Calculated properties

| compound | symmetry | case | functional | V/N [Å³/atom] | measured |
|---|---|---|---|---|---|
| ZnO | P6$_3$mc | - | DFT-r2SCAN | 11.8 | - |
| Sc$_3$AlN$_4$ | R-3m | - | DFT-PBEsol | 10.5 | - |
| In$_2$GaAlN$_4$ | Cm | under biaxial strain of +1.6% in the (001) plane | DFT-PBEsol | 13.3 | - |
| InTe | P63/mmc | - | PBE+D3 | 36.7 | InTe (Fm-3m): volume = 29.22 Å³/atom (diffraction) |
| Sb$_2$Te$_3$ | R-3m | - | PBE+D3(BJ) | 31.5 | volume = 31.24 Å³/atom (diffraction) |
| Th$_2$Ag | I4/mcm | - | optB88-vdW | 28.1 | volume = 28.06 Å³/atom (diffraction) |
| A-type Lu$_2$O$_3$ | - | - | LAK | 13.1 | Lu2O3 (I213): volume = 14.02 Å³/atom (diffraction) |
| TaMoN$_2$ | P-6m2 | at a pressure of 6 GPa | CHGNet 0.3.0 (machine-learned potential) | 10.4 | - |
| InS | C2/m | - | DFT (LDA) | 22.1 | InS (Pnnm): volume = 23.29 Å³/atom (diffraction) |
| BiSBr | Pmmn | - | vdW-DF | 34.3 | BiSBr (Pnma): volume = 26.00 Å³/atom (diffraction) |
| Si$_2$GeSn | Cm | -1.2% [100] uniaxial strain | MACE-MPA-0 (machine-learned potential) | 24.4 | - |
| Pb$_2$TiSnO$_6$ | P4mm | +2% [110] uniaxial strain | rVV10 | 14.3 | - |
| WMo3Se8 | P-6m2 | +1% uniaxial strain along [1-100] | PBE+D3(BJ) | 19.9 | - |
| fluorite CaF$_2$ | - | under biaxial strain of -1% in the (001) plane | WC | 13.2 | unstrained CaF2 (Fm-3m): volume = 13.50 Å³/atom (100 K, diffraction) |
| Pb$_4$S$_2$SeTe | Cmmm | +2% [010] uniaxial strain | DFT-PBE | 30.9 | - |
| Cs2SnI6 | Fm-3m | - | PET-OMat-S (machine-learned potential) | 48.7 | volume = 43.67 Å³/atom (293 K, diffraction) |